DFT results

Ba3Lu2UO9 (space group P63/mmc) / the learned potential PET-OMATPES, at its own relaxed structure and not DFT's / volume after relaxation with a machine learning potential 16.30 Å^3/atom / MLIP formation energy (MLIP-relaxed structures) -3.538 eV atom⁻¹ / MLIP energy above competing phases (MLIP-relaxed structures) 59 meV per atom
BH4Li (space group Cmc21) / PBE / cell volume per atom 8.8 Å^3/atom
corundum-type O3V2 / r2SCAN / rigidity modulus 91 GPa / E-modulus 236 GPa; vs experimental value: shear modulus 80.18 GPa (α-Al2O3 type (trigonal), single crystal, 273 K, Hill average, ultrasonic pulse)
NdS3Tm (space group P21/m) / r2SCAN+rVV10 / rigidity modulus 43 GPa / E-modulus 112 GPa
AuHgNaO2 (space group Cc) / r2SCAN / calculated band gap 1.95 eV
F3O3Pb2V (space group Cm) / r2SCAN / density 7.83 g/cm3 / formation energy with respect to competing phases 15 meV per atom / cohesive energy of the solid 4.80 eV atom⁻¹
GeNiSr (space group P63/mmc) / r2SCAN / cell volume per atom 22.3 Å^3/atom; vs experimental value: GeNiSr (Pnma): volume 22.71 Å³/atom (293 K, diffraction)
AsCsF4 (space group C2) / r2SCAN+rVV10 / total magnetic moment per atom 0.00 μ_B/atom
MnN3Sm2 (space group Immm) / PBE / formation energy per atom -1.10 eV atom⁻¹
Ta3V2Os3 (space group C2) / r2SCAN / total magnetic moment per atom 0.00 μ_B/atom
Ca7N (space group R-3m) / r2SCAN+rVV10 / cell volume per atom 34.4 Å^3/atom
BaF8MgPb2 (space group P4/mmm) / HSE06 / calculated smallest valence-to-conduction band separation at the same k-point 6.23 eV / density 6.64 g/cm3 / formation energy with respect to competing phases 58 meV per atom
Ti2Cd3C (space group P63/mmc) / r2SCAN / density 7.29 g/cm3 / formation energy with respect to competing phases -19 meV per atom / cohesive energy of the solid 3.81 eV atom⁻¹ / density of states at the Fermi level 0.40 per eV per atom
Au2Th (space group P6/mmm) / r2SCAN / B0 116 GPa
F4Pb (space group I41/amd) / r2SCAN / total magnetic moment per atom 0.00 μ_B/atom
LiZnAl4As5 (space group I-4) / r2SCAN / density 3.93 g/cm3 / formation energy with respect to competing phases 31 meV per atom / cohesive energy of the solid 3.48 eV atom⁻¹
Ac2Co17 (space group R-3m) / PBE / density 9.36 g/cm3 / formation energy with respect to competing phases 42 meV per atom / cohesive energy of the solid 4.85 eV atom⁻¹ / density of states at the Fermi level 1.26 per eV per atom
Cs3Fe2O30W9 (space group P1) / r2SCAN+U (remark: the magnetic order is undecided) / maximum local moment m_max 3.94 Bohr magnetons / saturation magnetization 0.02 T / energy change from FM to the most stable non-FM ordering -8 meV per magnetic atom
Gd3Pd6Si4 (space group Cmmm) / r2SCAN / rigidity modulus 37.4 GPa / E-modulus 102 GPa
Eu2Ir2AsP (space group Pmc21) / r2SCAN / calculated band gap 0.00 eV
ZrTiF6 (space group Fm-3m) / PBE / rigidity modulus 26 GPa / E-modulus 71 GPa
BaFe4O5 (space group Immm) / r2SCAN+U / total magnetic moment per atom 0.00 μ_B/atom
Ge3Ir (space group Im-3) / r2SCAN / total magnetic moment per atom 0.00 μ_B/atom
AuCuI2 (space group I-42d) / r2SCAN+D3 / cell volume per atom 29.7 Å^3/atom